When Sr2IrO4 (I41/acd) is measured, the volume is 13.89 Å³/atom (diffraction). Calculations on Sr2IrO4 in I41/acd (compare: mixture) with DFT (PBEsol) yield a V0 (PBEsol) of 13.61 A^3/atom, an energy of formation ΔEf (GGA-PBEsol) of -2.059 eV atom⁻¹ and a maximum atomic moment m_max at the PBEsol level of 0.00 μ_B.
With DFT (PBEsol), we obtain for Ti5MoN6 in C2/m (compare: mixture) a V0 (PBEsol) of 9.36 A^3/atom and an energy of formation ΔEf (GGA-PBEsol) of -1.672 eV atom⁻¹.
With DFT (PBEsol), we obtain for PrNb2Ir2 in I4/mmm (compare: mixture) (remark: 4f levels left out) a V0 (PBEsol) of 20.55 A^3/atom and an energy of formation ΔEf (GGA-PBEsol) of -0.483 eV atom⁻¹.
When La5Sb3 (P63/mcm) is measured, the formation enthalpy is -1.106 eV/atom (300 K, direct-reaction isoperibol calorimetry). With DFT (PBEsol), we obtain for La5Sb3 in P6_3/mcm (compare: mixture) a V0 (PBEsol) of 31.56 A^3/atom, an energy of formation ΔEf (GGA-PBEsol) of -1.024 eV atom⁻¹ and a maximum atomic moment m_max at the PBEsol level of 0.00 μ_B.
As measured, Ta (Im-3m) has a volume of 18.06 Å³/atom (diffraction). With DFT (PBEsol), we obtain for bcc Ta (compare: structure) a V0 (PBEsol) of 17.68 A^3/atom and an energy of formation ΔEf (GGA-PBEsol) of 0.000 eV atom⁻¹.
With DFT (PBEsol), we obtain for monoclinic CoGe in C2/m (compare: structure) a V0 (PBEsol) of 12.83 A^3/atom and an energy of formation ΔEf (GGA-PBEsol) of -0.291 eV atom⁻¹.
Calculations on Cu2Sn in P4/nmm (compare: elements) with DFT (PBEsol) yield a V0 (PBEsol) of 15.42 A^3/atom and an energy of formation ΔEf (GGA-PBEsol) of -0.014 eV atom⁻¹.
When NiSi2 (Fm-3m) is measured, the volume is 13.17 Å³/atom (diffraction) and the formation enthalpy is -0.299 eV/atom (298 K). Calculations on NiSi2 in Fm-3m (compare: elements) with DFT (PBEsol) yield a V0 (PBEsol) of 13.04 A^3/atom and an energy of formation ΔEf (GGA-PBEsol) of -0.452 eV atom⁻¹.
Calculations on Pb3As2 in R-3m (compare: elements) with DFT (PBEsol) yield a V0 (PBEsol) of 28.14 A^3/atom and an energy of formation ΔEf (GGA-PBEsol) of -0.014 eV atom⁻¹.
Calculations on Sc2Ni2In in P4/mbm (compare: mixture) with DFT (PBEsol) yield a V0 (PBEsol) of 16.48 A^3/atom and an energy of formation ΔEf (GGA-PBEsol) of -0.550 eV atom⁻¹.
Calculations on NbNiB3 in Cmcm (compare: mixture) with DFT (PBEsol) yield a V0 (PBEsol) of 8.70 A^3/atom, an energy of formation ΔEf (GGA-PBEsol) of -0.580 eV atom⁻¹ and a maximum atomic moment m_max at the PBEsol level of 0.00 μ_B.
With DFT (PBEsol), we obtain for HfTe3 in P21/m (compare: mixture) a V0 (PBEsol) of 27.94 A^3/atom and an energy of formation ΔEf (GGA-PBEsol) of -0.636 eV atom⁻¹.
Experimentally, CuAuZn2 (Fm-3m) has a volume of 14.26 Å³/atom (diffraction). With DFT (PBEsol), we obtain for Heusler CuAuZn2 in Fm-3m (compare: structure) a V0 (PBEsol) of 13.93 A^3/atom and an energy of formation ΔEf (GGA-PBEsol) of -0.157 eV atom⁻¹.
Calculations on CaCu9Ga2 in I4_1/amd (compare: mixture) with DFT (PBEsol) yield a V0 (PBEsol) of 13.55 A^3/atom and an energy of formation ΔEf (GGA-PBEsol) of -0.123 eV atom⁻¹.
When Al5C3N (P63mc) is measured, the volume is 11.22 Å³/atom (diffraction). With DFT (PBEsol), we obtain for Al5C3N in P6_3mc (compare: mixture) a V0 (PBEsol) of 11.32 A^3/atom and an energy of formation ΔEf (GGA-PBEsol) of -0.350 eV atom⁻¹.
With DFT (PBEsol), we obtain for NaLi6Au5 in Immm (compare: mixture) a V0 (PBEsol) of 15.20 A^3/atom and an energy of formation ΔEf (GGA-PBEsol) of -0.429 eV atom⁻¹.
Experiment gives TiAl3 (I4/mmm) a formation enthalpy of -34 kcal/mol. Calculations on cubic TiAl3 (compare: structure) with DFT (PBEsol) yield a V0 (PBEsol) of 15.39 A^3/atom and an energy of formation ΔEf (GGA-PBEsol) of -0.374 eV atom⁻¹.
Measurements on ZrN (Fm-3m) find a volume of 11.99 Å³/atom (diffraction) and a formation enthalpy of -365.5 kJ/mol, or -1.894 eV/atom (B1). Calculations on rock-salt ZrN (compare: structure) with DFT (PBEsol) yield a V0 (PBEsol) of 11.79 A^3/atom and an energy of formation ΔEf (GGA-PBEsol) of -1.933 eV atom⁻¹.
With DFT (PBEsol), we obtain for ScTi15N8 in Imm2 (compare: mixture) a V0 (PBEsol) of 12.20 A^3/atom and an energy of formation ΔEf (GGA-PBEsol) of -1.443 eV atom⁻¹.
Experiment gives CaSc2O4 (Pnma) a volume of 12.20 Å³/atom (diffraction). Calculations on CaSc2O4 in Pnma (compare: mixture) with DFT (PBEsol) yield a V0 (PBEsol) of 11.54 A^3/atom and an energy of formation ΔEf (GGA-PBEsol) of -3.487 eV atom⁻¹.
With DFT (PBEsol), we obtain for PbTe3 in P4/mmm (compare: mixture) a V0 (PBEsol) of 32.37 A^3/atom and an energy of formation ΔEf (GGA-PBEsol) of -0.144 eV atom⁻¹.
With DFT (PBEsol), we obtain for Mo2BC in Cmcm (compare: mixture) a V0 (PBEsol) of 10.17 A^3/atom and an energy of formation ΔEf (GGA-PBEsol) of -0.338 eV atom⁻¹.
With DFT (PBEsol), we obtain for FeCuAl in P4/nmm (compare: mixture) a V0 (PBEsol) of 11.93 A^3/atom, an energy of formation ΔEf (GGA-PBEsol) of -0.213 eV atom⁻¹ and a maximum atomic moment m_max at the PBEsol level of 1.92 μ_B.
Calculations on AgBiTe in C2/m (compare: mixture) with DFT (PBEsol) yield a V0 (PBEsol) of 28.24 A^3/atom and an energy of formation ΔEf (GGA-PBEsol) of -0.020 eV atom⁻¹.
Calculations on AlGeO3 in P-31m (compare: mixture) with DFT (PBEsol) yield a V0 (PBEsol) of 11.73 A^3/atom and an energy of formation ΔEf (GGA-PBEsol) of -2.318 eV atom⁻¹.
With DFT (PBEsol), we obtain for Sc6GeS5 in C2/m (compare: mixture) a V0 (PBEsol) of 17.59 A^3/atom and an energy of formation ΔEf (GGA-PBEsol) of -1.836 eV atom⁻¹.
With DFT (PBEsol), we obtain for Ta3Cr3N in Fd-3m (compare: mixture) a V0 (PBEsol) of 13.00 A^3/atom, an energy of formation ΔEf (GGA-PBEsol) of -0.514 eV atom⁻¹ and a maximum atomic moment m_max at the PBEsol level of 0.00 μ_B.
Calculations on HfZrN2 in R-3m (compare: structure) with DFT (PBEsol) yield a V0 (PBEsol) of 11.60 A^3/atom and an energy of formation ΔEf (GGA-PBEsol) of -1.913 eV atom⁻¹.
Calculations on Ni8Si in I4/mmm (compare: mixture) with DFT (PBEsol) yield a V0 (PBEsol) of 10.35 A^3/atom, an energy of formation ΔEf (GGA-PBEsol) of -0.216 eV atom⁻¹ and a maximum atomic moment m_max at the PBEsol level of 0.36 μ_B.
Calculations on LaZnC in C2/m (compare: mixture) with DFT (PBEsol) yield a V0 (PBEsol) of 19.40 A^3/atom, an energy of formation ΔEf (GGA-PBEsol) of -0.218 eV atom⁻¹ and a maximum atomic moment m_max at the PBEsol level of 0.00 μ_B.
Calculations on Sc3V2Si3 in P6_3/mcm (compare: elements) with DFT (PBEsol) yield a V0 (PBEsol) of 15.88 A^3/atom, an energy of formation ΔEf (GGA-PBEsol) of -0.738 eV atom⁻¹ and a maximum atomic moment m_max at the PBEsol level of 0.00 μ_B.